DFT results

DFT (LDA) gives monoclinic carbon dioxide (CO₂) [C2/c, monoclinic] (at 3 gigapascals) a V/N of 11.2 Å³/atom. Measurements on CO2 (Pa-3) at ambient pressure find a volume of 14.82 Å³/atom (150 K, diffraction).

GW (G0W0 from r2SCAN) gives tetragonal Mg₂ZnSe₂Te [I-4m2, tetragonal] ([100]–[001] shear strain: +1.12%) a computed direct band gap of 3.219 eV.

DFT-HSE06 predicts that trigonal cadmium sulfide (CdS) [P3m1, trigonal] has a computed direct band gap of 2.158 eV. Measurements on CdS (P63mc) find a band gap of 2.42 eV (bulk).

DFT-r2SCAN predicts that Hf3IrAu2Al3 [P-62m] (at 12 GPa) has a volume change of -6.149 %.

DFT-r2SCAN predicts that orthorhombic V₂Fe₃Pt₃ [Pmmm, orthorhombic] (remark: doubtful) has a V/N of 13.7 Å³/atom.

DFT-PBEsol predicts that monoclinic WP₄ [C2/c, monoclinic] has a bulk elastic modulus of 154 GPa.

DFT-HSE06 predicts that monoclinic Ti₈CoIr [P2₁/m, monoclinic] has a near-Fermi-level density of states (DOS, window half-width ≈ 0.4 eV) of 0.784 states/eV per atom.

DFT-r2SCAN gives monoclinic NiIrGe₂ [P2₁/c, monoclinic] ((001) plane strained biaxially by -0.75%) a first-shell Ge bond distance (max.) of 2.960 Å and an out-of-plane strain normal to (001) of 0.646 %.

r2SCAN-L predicts that FePt3Ni2 [P1] (P1 order) (remark: doubtful: it includes the strain energy of another functional's geometry) has a heat of formation of -0.11 eV/atom.

DFT (LDA) predicts that trigonal PbCd₅S₆ [P3m1, trigonal] has a computed band gap of 0.99 eV.

DFT-r2SCAN gives Rb2TiWN4 [I-4] a computed band gap of 2.04 eV.

PET-OMAD-S (machine-learned potential) predicts that AuSb2 [Fm-3m] has a lowest Γ-point phonon frequency excluding acoustic modes (imaginary reported as negative) of 86.08 1/cm.

EAM (force field) predicts that tetragonal CoPt₂Cu₅ [I4/mmm, tetragonal] has a GH of 33.22 GPa, an E_Hill of 92.94 GPa, a single-crystal elastic constant C11 of 252.1 GPa, a single-crystal elastic constant C12 of 60.38 GPa, a single-crystal elastic constant C13 of 152.4 GPa and a single-crystal elastic constant C33 of 152.8 GPa.

DFT-HSE06 predicts that wurtzite MgSe [P63mc] has a V/N of 26.3 Å³/atom.

DFT (LDA) gives tetragonal Co₃Ga [I4/mmm, tetragonal] a near-Fermi-level density of states (DOS, window half-width ≈ 0.2 eV) of 1.599 states/eV per atom, an average band velocity magnitude at EF of 1.886 10⁵ m/s, a spin polarization P close to the Fermi level of -64.64 % and a max. atomic spin moment ms of 1.383 μ_B.

DFT (LDA) gives Heusler TiCo2Al [Fm-3m] a V/N of 11.6 Å³/atom.